DFT results

We ran PET-OMat-S+D3(BJ) (machine-learned potential) on RbMg4P2As [P4/mmm] (+1.2% uniaxial strain along [100]) and found that its wavenumber of the lowest-lying optical phonon at the Brillouin zone centre (negative if imaginary) is 46.20 cm⁻¹.

We ran HSE06+D3(BJ) on rhombohedral Bi2Se3 [R-3m] (+2.4% uniaxial strain along [11-20]) and found that its calculated direct gap E_g,dir is 0.510 eV, its total energy per atom referenced to zero strain is 3.274 meV/atom and its uniaxial stress σ (positive in tension) is 1.593 GPa. When unstrained Bi2Se3 (R-3m) is measured, the band gap is 0.3 eV (298 K).

We ran SG4 on TaNbPt2Zn8 [C2/m] and found that its DOS within ~0.4 eV of E_F is 0.567 states/eV per atom.

When Mg3HfZr2Ni6 [Immm] is calculated with PET-OMat-S (machine-learned potential), the speed of sound (shear waves, polycrystal) is 2.610 km s⁻¹ and the Θ_D (elastic) is 352.2 K.

We ran r2SCAN meta-GGA on Lu2Se3 [C2/c] and found that its min. NN distance for Lu is 2.760 Å.

We ran DFT (PBEsol) on InGaP2 [C2/m] and found that its DOS within ~0.4 eV of E_F is 0.479 states/eV per atom and its maximum zone-centre vibrational frequency of the computational cell is 257.0 cm⁻¹.

We ran DFT (PBEsol) on In7N3As3Sb [Imm2] and found that its DOS within ~0.4 eV of E_F is 0.167 states/eV per atom.

When KAlGe [P-6m2] is calculated with MACE-MPA-0 (machine-learned potential), the heat of formation is -0.15 eV atom⁻¹.

When InAl5AsSb5 [P3m1] (at 3 GPa) is calculated with HSE06 hybrid DFT, the calculated band gap is 1.35 eV.

When AuPd2In [I4/mmm] is calculated with DFT (PBEsol), the c33 is 198.9 GPa, the c44 is 73.39 GPa, the free-carrier plasma energy averaged over all directions is 6.587 eV, the ω_p (basal plane) is 5.668 eV, the unscreened plasma frequency along c is 8.120 eV and the (ρλ)_avg over directions is 11.72 10⁻¹⁶ Ω m².

We ran WC on Al5P2As3 [I-4m2] and found that its cell volume per atom is 22.2 A^3/atom.

When Cs2K2ZnAs2 [R-3m] (on the lattice of Cs2K2ZnSb2) is calculated with r2SCAN meta-GGA, the wavenumber of the lowest-lying optical phonon at the Brillouin zone centre (negative if imaginary) is 33.48 cm⁻¹.

When Co2PdNi3As3 [Amm2] is calculated with PET-OMat-S (machine-learned potential), the Hill-averaged shear modulus G_H is 44.98 GPa, the E_VRH is 123.6 GPa, the maximum zone-centre vibrational frequency of the computational cell is 302.8 cm⁻¹, the energy of mixing ΔE_mix (reference states: CoNiAs and PdNiAs, both in space group P-62m) is 4.524 meV/atom, the Voigt-Reuss-Hill Poisson ratio ν_VRH is 0.374 and the longitudinal acoustic velocity (polycrystalline average) is 4.984 km s⁻¹.

We ran AM05 on Cs2Sb2STe3 [P1] and found that its effective mass of electrons is 0.95 m_0.

When SiO2 [I-42d] is calculated with r2SCAN+D3(BJ) (remark: without LO-TO splitting), the top zone-centre optical mode is 1121 cm⁻¹. In the lab, SiO2 (rutile (stishovite), P42/mnm) shows a highest zone-centre phonon of 967 cm⁻¹ (Raman scattering).

We ran HSE06+D3(BJ) on RaAl2Br6 [R3] (remark: doubtful) and found that its harmonic average of the effective mass of holes over crystal directions is 1.982 m_0.

When Sc2MnRu2Sn [C2/m] is calculated with HISS (remark: doubtful: it includes the strain energy of another functional's geometry), the energy of mixing ΔE_mix (reference states: Sc2Ru3Sn and Sc2Mn3Sn, both in space group P-3m1) is -60.62 meV/atom.

When B1 MgSe (+3.6% uniaxial strain along [001], other dimensions held) is calculated with r2SCAN+D3(BJ), the total energy per atom referenced to zero strain is 9.476 meV/atom and the uniaxial stress σ (positive in tension) is 3.916 GPa.

When ThCr2Si2-type LaCo2Si2 is calculated with DFT (PBEsol), the cell volume per atom is 15.6 A^3/atom. When LaCo2Si2 (I4/mmm) is measured, the volume is 16.27 Å³/atom (diffraction).

We ran r2SCAN meta-GGA on CrLi8 [I4/mmm] (on the lattice of CrAu8) and found that its wavenumber of the lowest-lying optical phonon at the Brillouin zone centre (negative if imaginary) is 145.7 cm⁻¹.

We ran rVV10 on Mg2PbSiP4 [I-4] and found that its effective mass of electrons is 0.35 m_0.

We ran HSE06 hybrid DFT on IrCuZnSn [I-4m2] and found that its cell volume per atom is 15.1 A^3/atom.

We ran DFT (PBEsol) on K2AuI [Fm-3m] (remark: without LO-TO splitting) and found that its top zone-centre optical mode is 109 cm⁻¹.

We ran PET-OMat-S (machine-learned potential) on WZ GaAs and found that its maximum zone-centre vibrational frequency of the computational cell is 251.9 cm⁻¹.